Computed values

crystal, space group, system, observed, method, remark, result
NaBiSe2, R3m, -, -, GGA-PBEsol, -, atomic volume 26.8 Å3/atom
Ag2PbBr4, C2/m, "(010) biaxial strain, ε = +1.5%", -, MACE-MPA-0 (machine-learned potential), -, lowest optical phonon frequency at Γ (imaginary shown as negative) 20.04 cm^-1
Al3P2As, P63mc, -, -, HSE06+BSE, -, 589 nm refractive index with excitonic contributions included 3.153
HfZrSnTe6, P3m1, -, -, HSE12s+SOC, -, computed bandgap energy 0.00 eV
Zn2HfSnO6, R3, -, -, MACE-MPA-0 (machine-learned potential), -, formation energy -2.18 eV/atom
Zr3Zn, Pm-3n, -, -, r²SCAN, -, N(E) within ~0.2 eV of EF 0.857 states/eV per atom
CuPb2P3, Imm2, -, -, HSE, doubtful: it includes the strain energy of another functional's geometry, formation energy 0.16 eV/atom
Mn4Pd3Pt, P4/mmm, -, -, HSE, not the ground state, computed bandgap energy 0.00 eV
Pd4S, P-421c, +3.6% uniaxial strain along [100], -, GGA-PBEsol, -, lowest optical phonon frequency at Γ (imaginary shown as negative) 59.96 cm^-1
CaBiSe3, C2/m, in the BaBiSe3 lattice, -, r²SCAN, -, lowest optical phonon frequency at Γ (imaginary shown as negative) -47.80 cm^-1
Cd2Zn2S3Te, R3m, "-3% biaxial strain parallel to (0001), zero out-of-plane strain", -, Stillinger-Weber (force field), -, strain energy 32.94 meV per atom; mean in-plane normal stress in the tension-positive convention -7.869 GPa
GaAl2N3, Immm, -, "GaAl2N3 (alloy, P63mc): band gap = 4.87 eV (film, optical transmittance and reflectance)", DFT-LDA, -, computed lowest direct band-gap energy E_dir 2.687 eV